DFT results

CrPt4Ni3 (I4/mmm), -3.6% uniaxial strain along [001]
functional: PBEsol
atomic volume: 12.8 A^3/atom

BaCa₅O₆ (C2/m, monoclinic), (001)-plane biaxial strain: +3%, cell clamped out of plane
functional: rigid-ion Morse (force field)
strain-induced change in total energy: 17.18 meV per atom
half-trace of the in-plane stress tensor (compression negative): 5.816 GPa

HgCu₈ (I4/mmm, tetragonal)
functional: LDA
density of states within about 0.2 eV of the Fermi energy: 0.301 states/eV per atom

Rh₇Ni₅ (Pmm2, orthorhombic)
functional: PBEsol
theoretical density: 11.34 g cm⁻³
mean nearest-neighbour distance: 2.538 angstrom
a-axis length: 2.632 angstrom
lattice parameter b: 7.845 angstrom
lattice parameter c: 7.188 angstrom
average distance from the Rh site to its 12 nearest neighbors: 2.611 angstrom

WPtNi₄Si₆ (P4mm, tetragonal)
functional: HSEsol
theoretical bandgap: 0.00 eV

Zr₃S₃Se₂Te (P3m1, trigonal), (0001)-plane biaxial strain: +1.6%, cell clamped out of plane
functional: TM
density of states within about 0.2 eV of the Fermi energy: 0.221 states/eV per atom

CuCo₅Ge₃ (P6₃/mcm, hexagonal)
functional: PET-OMat-S (machine-learned potential)
lowest zone-centre optic mode frequency (negative when imaginary): 19.18 1/cm

HgCd₃S₂Se₂ (R3m, rhombohedral)
functional: HSE06
theoretical smallest direct gap: 1.008 eV

NiCu₂ (C2/m, monoclinic), at 16 gigapascals
functional: CHGNet 0.3.0 (machine-learned potential)
atomic volume: 10.5 A^3/atom

Sn4Ta4TeSe3 (I4mm), -2% biaxial strain in the (001) plane
functional: r2SCAN+D3(BJ)
εzz (z normal to the (001) plane): 0.777 %

2H beta-CuCNS, +1.12% shear, axes [0001] and [112̄0]
functional: HSE06
theoretical bandgap: 3.49 eV
experiment: unstrained CuCNS (P63mc): band gap 3.6 eV

infinite-layer SrCuO₂
functional: LDA+U
theoretical bandgap: 0.00 eV
experiment: SrCuO2 (phase not stated): optical gap 1.8 eV (charge-transfer gap)